Calculated properties

Calculations on a neutral H interstitial in Ga3AsSb2 (space group Cm) (30-atom cell, from the pure elements) with DFT-PBE (remark: doubtful) yield a ΔEf of 1.0 eV.
With DFT (r2SCAN), we obtain for L12 Ga3Lu a cell length a of 4.171 Å. In experiments on it, a = 4.19 Å (cubic AuCu3-type, powder X-ray diffraction).